DFT results

In experiments on CuCo2S4 (Fd-3m), the volume is 15.14 Å³/atom (diffraction). Within PBE, spinel CuCo$_{2}$S$_{4}$ is found to have a volume of 15 Å^3/atom.
Na$_{2}$TaNbO$_{6}$ (space group P4/mmm) was studied in MACE-MPA-0 (machine-learned potential), where its volume equals 13 Å^3/atom.
PdAu (space group Fd$\bar{3}$m) was studied in r2SCAN, where its volume equals 16 Å^3/atom.
AlB4P5 (space group Fmm2) was studied in LDA (remark: doubtful: it includes the strain energy of another functional's geometry), where its heat of formation equals 0.4 eV atom⁻¹.
Within PBE, HfTiZr$_{2}$S$_{8}$ (space group C222) is found to have a volume of 23 Å^3/atom.
Within optB88-vdW, AlSb (space group P4/nmm) (remark: doubtful) is found to have a DOS near E$_{F}$ (about ±0.2 eV) of 0.556 states/eV per atom and a mean Fermi speed of 8.111 10⁵ m/s.
Within LAK, Pt3In2 (space group P63/mmc) (-2.25% uniaxial strain along [0001], other dimensions held) (remark: doubtful) is found to have a DOS near E$_{F}$ (about ±0.4 eV) of 0.209 states/eV per atom.
Within PET-OMat-S (machine-learned potential), Al$_{2}$Cu (space group P$\bar{3}$m1) (under biaxial strain of +4.5% in the (11$\bar{2}$0) plane) (remark: without LO-TO splitting) is found to have a highest optical phonon frequency at Γ of 294 cm^-1.
A 2D sheet of HfSSe was studied in PBEsol, where its theoretical bandgap energy equals 0.6 eV.
Within LDA, FeRu (space group R-3m) (remark: not the ground state) is found to have a net spin moment of 0.0 μB per atom.
RbLaF4 (space group R-3m) (-0.8% biaxial strain in the (0001) plane) was studied in MACE-MPA-0+D3(BJ) (machine-learned potential), where its energy difference ΔE with respect to the unstrained lattice equals 0.901 meV atom⁻¹ and its average in-plane stress (σ$_{xx}$ + σ$_{yy}$)/2 (tensile > 0) equals -0.948 GPa.
Ge$_{2}$O$_{3}$ (space group P2$_{1}$/c) was studied in MACE-MPA-0 (machine-learned potential), where its volume equals 12 Å^3/atom.